{"formula": "La8AsP3S4", "sg": "R-3m", "xc": "r²SCAN+rVV10", "product of resistivity and electron mean free path along the least favourable axis [×10⁻¹⁶ Ω m²]": 21.4}
{"formula": "AgMo6Se8", "sg": "R-3", "xc": "r2SCAN", "plasma frequency ω_p [eV]": 1.43, "square root of the mean-square Fermi velocity [×10⁵ m/s]": 1.48, "ρ_0 × λ [×10⁻¹⁶ Ω m²]": 39.6, "lowest free-carrier plasma energy [eV]": 1.37, "largest principal plasma frequency [eV]": 1.46, "ρλ product along the best axis [×10⁻¹⁶ Ω m²]": 38.3}
{"formula": "La3PdPt2In3", "sg": "#189", "xc": "r2SCAN", "n(La 5d) per atom summed over filled states": 2.1, "centre of gravity of the occupied La 5d states with respect to the Fermi energy [eV]": -2.47, "n(La 4f) per atom summed over filled states": 0.2, "centre of gravity of the occupied La 4f states with respect to the Fermi energy [eV]": -1.86, "n(Pd 4d) per atom summed over filled states": 9.3, "centre of gravity of the occupied Pd 4d states with respect to the Fermi energy [eV]": -3.22}
{"formula": "NiS", "sg": "#136", "xc": "r2SCAN", "T_vis of a 10 nm film [%]": 37, "spectral width of the indefinite-permittivity range [eV]": 0.00, "mean imaginary part of the interband dielectric function from 800 to 2500 nm": 32}
{"formula": "NiPd2Zn4", "sg": "#139", "xc": "r2SCAN", "cell volume per atom [Å³/atom]": 14.3}
{"formula": "La6As5Se", "sg": "#12", "xc": "r²SCAN+rVV10", "La 5d contribution to N(E_F) in states per eV per La atom": 0.32, "La 4f contribution to N(E_F) in states per eV per La atom": 0.038, "As 4s contribution to N(E_F) in states per eV per As atom": 0.001, "As 4p contribution to N(E_F) in states per eV per As atom": 0.054, "Se 4p contribution to N(E_F) in states per eV per Se atom": 0.031}
{"formula": "La8RhIr5", "sg": "#82", "xc": "r2SCAN", "n(La 5d) per atom summed over filled states": 2.1, "centre of gravity of the occupied La 5d states with respect to the Fermi energy [eV]": -2.41, "n(La 4f) per atom summed over filled states": 0.2, "centre of gravity of the occupied La 4f states with respect to the Fermi energy [eV]": -1.98, "n(Rh 4d) per atom summed over filled states": 8.4, "centre of gravity of the occupied Rh 4d states with respect to the Fermi energy [eV]": -2.10}
{"formula": "Nb2FePt9", "sg": "#123", "xc": "r2SCAN", "shortest Nb–Pt bond length [Å]": 2.72, "Pt–Pt nearest-neighbor distance [Å]": 2.78, "shortest Fe–Pt bond length [Å]": 2.79}
{"formula": "Hf3NiRhAuAl3", "sg": "#174", "xc": "r2SCAN", "absorption cross section per unit volume of a small sphere in water from 400 to 700 nm [μm²/μm³]": 13, "absorption cross section per unit volume of a small sphere in water from 700 to 1350 nm [μm²/μm³]": 3.8}
{"formula": "Sr2Zn3AlGe4", "sg": "#115", "xc": "r2SCAN", "optical reflectivity R at 450 nm [%]": 54, "optical reflectivity R at 550 nm [%]": 51, "optical reflectivity R at 633 nm [%]": 48, "optical reflectivity R at 650 nm [%]": 48}
{"formula": "kieserite-type ZnSeO4·H2O", "xc": "r2SCAN", "cell volume per atom [Å³/atom]": 10.7}
{"formula": "RbCuC2", "sg": "P42/mmc", "xc": "r2SCAN", "cell volume per atom [Å³/atom]": 24.9, "measured": "volume 25.13 Å³/atom (diffraction)"}
{"formula": "Ca3SmSb3", "sg": "#9", "xc": "r²SCAN+rVV10", "formation energy per atom [eV/atom]": -1.30}
{"formula": "La6Sc2Mg", "sg": "#12", "xc": "r2SCAN", "mean atoms-in-molecules (AIM) charge on La [e]": 0.02, "mean atoms-in-molecules (AIM) charge on Sc [e]": 0.16, "mean atoms-in-molecules (AIM) charge on Mg [e]": -0.44}
{"formula": "Ba2SrAu", "sg": "#160", "xc": "r2SCAN", "formation energy per atom [eV/atom]": -0.40}
{"formula": "KCrSn2Cl8", "sg": "#2", "xc": "r²SCAN+U+rVV10", "calculated minimum vertical gap between the valence and conduction bands [eV]": 2.15, "calculated energy gap including spin-orbit interaction [eV]": 2.10}